Simulation summary

potassium calcium magnesium fluoride K2CaMgF6 (Fm-3m) | GGA-PBEsol | shear modulus (VRH average): 32.14 GPa | Young's modulus (Voigt–Reuss–Hill average): 82.17 GPa | c11: 128.7 GPa | c12: 28.22 GPa | c44: 23.64 GPa
intermetallic Ba2Al7Sn (P-4m2), lattice fixed to that of Ba2Al7Ge | r²SCAN | DOS near EF (about ±0.2 eV): 0.220 states/eV per atom
BaCu2O2 (I41/amd), at 3 GPa | GGA-PBEsol | lowest q = 0 optical phonon frequency ν_opt (minus sign if imaginary): 38.17 cm⁻¹ | orientation-averaged phonon thermal conductivity at 300 K: 2.434 W/m-K | phonon thermal conductivity perpendicular to the c-axis at 300 K: 2.684 W/m-K | lattice contribution to the c-axis thermal conductivity at 300 K: 1.932 W/m-K | average κL at 300 K (isotopically pure): 2.441 W/m-K
Ti2N2O (C2/m) | BEEF-vdW | formation energy from the elements: -1.84 eV per atom
intermetallic V4InGa (C2/m) | HSE12s+SOC | V/N: 14.6 A^3/atom
Y3Sc2Ga2N7 (R-3m) | GGA-PBEsol | lowest q = 0 optical phonon frequency ν_opt (minus sign if imaginary): 58.28 cm⁻¹
Cu3Au-type Ir3Ti | SevenNet-0 (machine-learned potential) | V/N: 14.6 A^3/atom [experimental value: volume 14.36 Å³/atom (diffraction)]
intermetallic LaPd2Au (P4/mmm) | vdW-DF3-opt1 | DOS near EF (about ±0.2 eV): 0.245 states/eV per atom | average band velocity magnitude at EF: 5.645 10⁵ m/s